DFT results

Co5Pd3 (space group R3m), at 2.5 GPa
functional: DFT-PBEsol
volume per atom: 12.1 Å^3/atom

LaNi2Al5 (space group Immm)
functional: DFT-PBEsol
length of lattice vector a: 3.991 Å
b-axis length: 6.995 Å
c lattice constant: 9.612 Å
density: 4.841 g/cc
average nearest-neighbour interatomic distance: 2.449 Å

In2GaBN4 (space group #121)
functional: DFT (r2SCAN)
stiffness matrix element C33: 305.5 GPa
stiffness matrix element C44: 120.5 GPa
Poisson's ratio νH in the Hill approximation: 0.281
longitudinal sound speed in the polycrystalline material: 6.988 km s⁻¹
speed of sound (shear waves, polycrystal): 3.856 km s⁻¹
ΘD (elastic): 566.0 K

AgCu2S2O10 (space group #12), uniaxially strained by -3% along [010]
functional: DFT (r2SCAN)
remark: doubtful: two programs disagree under PBEsol
reflectance (589 nm): 12.47 %

silver dicyanamide (space group #62), (100) plane strained biaxially by -2.4%
functional: DFT-PBEsol
theoretical minimum direct energy gap: 3.385 eV

W3CrO12 (space group I4mm)
functional: SevenNet-l3i5 (machine-learned potential)
remark: without LO-TO splitting
highest phonon wavenumber at q = 0 (without LO–TO splitting): 1060 cm-1

α-niobium dioxide
functional: DFT-PBEsol
volume per atom: 11.6 Å^3/atom
experiment: volume 11.68 Å³/atom (diffraction)

C6H8Br2N2Ni (space group P2/c), on the lattice of C6H8Cl2N2Ni
functional: r2SCAN+rVV10
me*: 1.81 mₑ

bismuth niobate (space group #2), (010) plane strained biaxially by -1%
functional: DFT (r2SCAN)
remark: doubtful
me*: 1.03 mₑ

Cs2UO2Br4 (space group C2/m)
functional: DFT (r2SCAN)
GH: 4.93 GPa
Young's modulus (Voigt–Reuss–Hill average): 13.10 GPa
Poisson's ratio νH in the Hill approximation: 0.328
longitudinal sound speed in the polycrystalline material: 2.028 km s⁻¹
speed of sound (shear waves, polycrystal): 1.025 km s⁻¹

MgCdGe (space group #216), uniaxially strained by +2.25% along [111]
functional: MS0
volume per atom: 22.2 Å^3/atom

HfFePb (space group #62)
functional: DFT (r2SCAN)
volume per atom: 18.6 Å^3/atom

InGa2BP4 (space group #115)
functional: MS1
volume per atom: 19.1 Å^3/atom

triclinic CaGe2O5, (001) plane strained biaxially by -1.5%
functional: hybrid DFT (HSE06)
distance from O to its farthest first-shell neighbor: 1.949 Å
ε⊥ (normal to the (001) plane): 0.945 %

NaCaSb (space group #216)
functional: DFT-PBEsol
formation energy from the elements: -0.76 eV/atom

Nb3Ni2 (space group #194), +1.12% [11-20]/[0001] shear strain
functional: hybrid DFT (HSE06)
theoretical band gap: 0.00 eV

In3Ga5Se5S3 (space group #156), (0001) plane strained biaxially by +1.5%
functional: DFT (LDA)
theoretical minimum direct energy gap: 0.390 eV

Ru3CoAl4 (space group #139), (110) plane strained biaxially by +0.5%
functional: DFT (LDA)
near-Fermi-level density of states (DOS, window half-width ≈ 0.2 eV): 0.648 states/eV per atom
energy relative to the unstrained structure: 0.809 meV per atom
average in-plane stress (tensile positive): 1.823 GPa

YAgSn (space group #186), (0001) plane strained biaxially by +3.6%
functional: WC
near-Fermi-level density of states (DOS, window half-width ≈ 0.2 eV): 0.189 states/eV per atom

HfZrNb6N8 (space group Fmmm)
functional: DFT (r2SCAN)
theoretical band gap: 0.00 eV

HgHF (space group #129)
functional: RPA@r2SCAN
formation energy from the elements: -0.26 eV/atom

MgHfNbAg (space group P4mm)
functional: PET-MAD-S 1.6 (machine-learned potential)
GH: 20.60 GPa
Young's modulus (Voigt–Reuss–Hill average): 57.51 GPa
stiffness matrix element C11: 151.4 GPa
stiffness matrix element C12: 42.15 GPa
stiffness matrix element C13: 79.90 GPa
stiffness matrix element C33: 124.8 GPa

C14H12O8S4 (space group #2), (001) plane strained biaxially by -1%
functional: r2SCAN+D3(BJ)
remark: doubtful
me*: 3.28 mₑ

Cd5HgS3Te3 (space group #8), (001) plane strained biaxially by -1.6%
functional: Stillinger-Weber (force field)
volume per atom: 28.6 Å^3/atom